DFT results

CdGa2O4 (space group P-42m) by PBEsol (remark: doubtful) → directional harmonic mean hole mass ⟨1/mh*⟩⁻¹ 0.725 mₑ
GaAl₂P₃ (space group C222₁, No. 20) by rMGGAC → calculated band-gap energy 2.28 eV
Ru2NiAl3 (space group P-3m1), at 5 GPa by r2SCAN → a-axis length 4.133 angstrom, lattice parameter c 5.042 angstrom, density 7.608 g/cm3, average nearest-neighbour interatomic distance 2.500 angstrom, shortest Ru–neighbor distance in the first coordination shell 2.490 angstrom, maximum first-shell Ru–neighbour separation r_max 2.552 angstrom
LaScC (space group Pmmn, No. 59) by SG4 → DOS within ~0.2 eV of EF 1.090 states/eV per atom
Mo2Cu3Ag3 (space group Amm2) by MACE-MPA-0 (machine-learned potential) → wavenumber of the lowest-lying optical phonon at the Brillouin zone centre (negative if imaginary) 19.55 cm^-1
Ag₂Se (space group Cmcm, No. 63) by r2SCAN → cell volume per atom 19.2 Å3/atom; vs lab value: Ag2Se (P212121): volume = 19.86 Å³/atom (290 K, diffraction)
TaPt₂ (space group Cmcm, No. 63), +4.5% shear, axes [001] and [100] by r2SCAN → wavenumber of the lowest-lying optical phonon at the Brillouin zone centre (negative if imaginary) 50.21 cm^-1
CoPdPt₂N (space group P4/mmm, No. 123) by PBEsol → wavenumber of the lowest-lying optical phonon at the Brillouin zone centre (negative if imaginary) -132.8 cm^-1
In₅Al₂P₄As₃ (space group R3m, No. 160), biaxially strained by +0.8% in the (0001) plane by r²SCAN+D4 → calculated Eg^dir 1.006 eV
TaNb (space group P2₁/m, No. 11) by PBEsol → cell volume per atom 17.6 Å3/atom
MgS (space group P4₂/mnm, No. 136), using the MgSe cell parameters by PBEsol+D3(BJ) → calculated Eg^dir 2.572 eV
Ag₄Al₃ (space group Immm, No. 71), biaxially strained by +1% in the (001) plane by HISS → calculated band-gap energy 0.00 eV
Hf₃ZrCN₃ (space group Pm3̄m, No. 221) by r2SCAN → cell volume per atom 11.9 Å3/atom
Na₂Ga₂O₂SSe (space group Pm, No. 6), (001) biaxial strain, ε∥ = +2%, ε⊥ = 0 by PBEsol → low-frequency dielectric constant 7.7
CaZn₃SeTe₃ (space group R3m, No. 160) by PBEsol (remark: doubtful) → mean clamped-ion dielectric constant 7.512, directionally averaged long-wavelength refractive index 2.741
Cu₅In (space group P6̄2m, No. 189) by PBEsol (remark: without LO-TO splitting) → highest Γ-point phonon frequency 232 cm^-1